r2SCAN meta-GGA run on Zr2Ni3Rh3 (space group Pmmm) finished: mean atomic volume = 14.1 Å3/atom
r2SCAN meta-GGA run on monoclinic ScZr4Te2Se6 (space group C2/m, no. 12) finished: mean atomic volume = 25.7 Å3/atom
NEVPT2 run on rhombohedral Mg2TeSe (space group R3m, no. 160) finished: Co²⁺ ⁴T_1(F) absorption band energy = 0.721 eV, E(⁴T_1(P)) of Co²⁺ = 2.28 eV
r2SCAN meta-GGA run on tetragonal Y3Ru2Hg (space group P4/mmm, no. 123) finished: calculated density = 8.60 g/cm3, ΔE vs. competing phases = -2 meV per atom, cohesive energy (E_coh) = 4.68 eV atom⁻¹, total DOS at the Fermi energy = 0.58 per eV per atom
HSE06, as a correction to r²SCAN+rVV10 run on monoclinic ScV3O9 (space group P2_1, no. 4), (10-2) surface finished: HSE06 depth of the valence band maximum below the vacuum level = 8.66 eV, E_vac − E_CBM (HSE06, most stable face) = 5.58 eV
r²SCAN+rVV10 run on orthorhombic TiZn4 (space group Imma, no. 74) finished: elongation of the Wulff shape = 1.09, degree of flatness of the equilibrium particle shape = 1.03, Wulff area fraction of the main facet family = 21 %, average surface energy of the equilibrium crystal shape = 1.623 J m-2, formation energy ΔE_f for a 5 nm crystallite = 0.017 eV atom⁻¹, sphericity of the Wulff shape = 0.95
the study of adsorption in HSE06+D4 (starting from r²SCAN's structures) run on tetragonal Na2UGeO6 (space group P4_2/m, no. 84), (112) surface finished: E_ads of CO (HSE06+D4) = -0.28 eV
r2SCAN meta-GGA run on monoclinic MnTh4O4Se5 (space group C2/m, no. 12) finished: total magnetic moment per atom = 0.00 μ_B/atom
HSE06 hybrid DFT run on cubic Sr6ZrO8 (space group Fm-3m, no. 225) finished: calculated min. direct gap = 5.32 eV, bandgap calculated with spin–orbit coupling (SOC) = 5.30 eV, calculated density = 4.76 g/cm3, ΔE vs. competing phases = 7 meV per atom
r2SCAN meta-GGA run on trigonal LiEuCu2Ge2 (space group P-3m1, no. 164) finished: elongation of the Wulff shape = 1, degree of flatness of the equilibrium particle shape = 1.01, Wulff area fraction of the main facet family = 32 %, average surface energy of the equilibrium crystal shape = 1.01 J m-2, formation energy ΔE_f for a 5 nm crystallite = -0.291 eV atom⁻¹, sphericity of the Wulff shape = 0.94
HSE06 with spin-orbit coupling where it matters, over all directions run on orthorhombic Ba4MgSi2N6 (space group Fddd, no. 70) finished: electron band mass = 0.84 m₀
r²SCAN+rVV10 run on tetragonal Nd2ZnSb4 (space group P-4m2, no. 115) finished: E_form = -0.88 eV atom⁻¹
r2SCAN meta-GGA run on hexagonal SrAuAs (space group P6_3/mmc, no. 194) finished: total magnetic moment per atom = 0.00 μ_B/atom
r²SCAN+rVV10 run on LiCl (space group P63mc) finished: shear modulus G = 9 GPa, Young's modulus E = 24 GPa; vs observed: LiCl (Fm-3m): shear modulus = 19.3 GPa; LiCl (NaCl structure, Fm-3m): Young's modulus = 47.97 GPa (polycrystal, 298 K, Voigt-Reuss-Hill average of single-crystal constants, from single-crystal elastic constants)
a hybrid's calculation of manganese's light (HSE06 ΔSCF on r²SCAN+U's structure, scaled to measurement) run on monoclinic Ca2Mg(BO3)2 (space group C2/m, no. 12) finished: emission energy E_em of Mn²⁺ = 1.81 eV
r²SCAN+U run on CaV2O4 (space group P21/c) finished: E_form = -2.81 eV atom⁻¹
r²SCAN for the defects, against the other code's G0W0 band edges run on hexagonal perovskite Ba5Ta4O15 finished: p-type Fermi-level pinning energy relative to the G₀W₀ valence band maximum = 1.63 eV, n-type pinning energy below the G0W0 conduction band minimum = 0.15 eV
RPBE run on orthorhombic WMo2 (space group Fmmm, no. 69), (001) surface (remark: on (001), with the saddle 0.47 eV below the gas) finished: RPBE activation energy for CO dissociation from the gas phase = 0.00 eV
optB86b-vdW run on rhombohedral In3Se4 (space group R-3m, no. 166) finished: sliding energy barrier = 1.81 meV Å⁻², interlayer sliding barrier (at the harder gap if there are two) = 1.81 meV Å⁻²
HSE06 with spin-orbit coupling where it matters, over all directions run on rhombohedral ZnSn(BO3)2 (space group R-3, no. 148) finished: electron band mass = 0.55 m₀
r²SCAN+DMFT at 600 K with a fixed double counting run on monoclinic Ni5Pt7 (space group C2/m, no. 12), double counting: fixed, kelvin: 600 finished: magnetic-ion contribution to the states at the poorer edge of the DMFT gap (0 if there is no gap or a wide band sets it) = 0.00 %
r2SCAN meta-GGA run on tetragonal HfGeSe (space group P4/nmm, no. 129) finished: bulk elastic modulus = 117 GPa
r²SCAN+rVV10, without spin-orbit coupling, over all directions run on olivine cadmium orthogermanate finished: electron band mass = 0.26 m₀; vs observed: Cd2GeO4 (amorphous): electron mass = 0.33 m_e
r2SCAN meta-GGA run on α-Ta2C (space group P-3m1), (0001) surface, slab: large finished: meta-GGA (r2SCAN) adsorption energy for *H = -1.36 eV
r2SCAN meta-GGA run on orthorhombic Pr2GaSe (space group Cmcm, no. 63) finished: bulk elastic modulus = 68 GPa
r2SCAN meta-GGA run on monoclinic Ba2Rh2Pb (space group C2/c, no. 15), (110) surface finished: vacuum work function = 2.01 eV
r2SCAN meta-GGA run on rhombohedral Ti4MoC5 (space group R-3m, no. 166) finished: bulk elastic modulus = 282 GPa
r2SCAN meta-GGA run on orthorhombic Ba2GeN (space group Pnma, no. 62) (remark: the magnetic order is undecided) finished: maximum local magnetic moment = 0.06 Bohr magnetons, saturation magnetization = 0.03 T, magnitude of the spin polarization at the Fermi level = 20 %
r2SCAN meta-GGA run on cubic Ca6TiO8 (space group Fm-3m, no. 225), (100) surface (remark: from the mean of two faces 0.4 eV apart) finished: ionization energy (IE) calculated with a semilocal XC functional = 4.89 eV, semilocal electron affinity χ = E_vac − E_C = 0.91 eV
the study of adsorption in HSE06+D4 (starting from r²SCAN's structures) run on Zr3InS (space group Cmcm), (130) surface finished: H* adsorption energy ΔE_ads (hybrid DFT, HSE06+D4) = -1.24 eV
r2SCAN meta-GGA run on orthorhombic Fe3Co5 (space group Cmmm, no. 65) finished: elongation of the Wulff shape = 1.015, degree of flatness of the equilibrium particle shape = 1, average surface energy of the equilibrium crystal shape = 2.63 J m-2, formation energy ΔE_f for a 5 nm crystallite = 0.083 eV atom⁻¹, sphericity of the Wulff shape = 0.95
r²SCAN, without spin-orbit coupling, over all directions run on Sr2HgS3 (space group Fdd2) finished: electron band mass = 0.30 m₀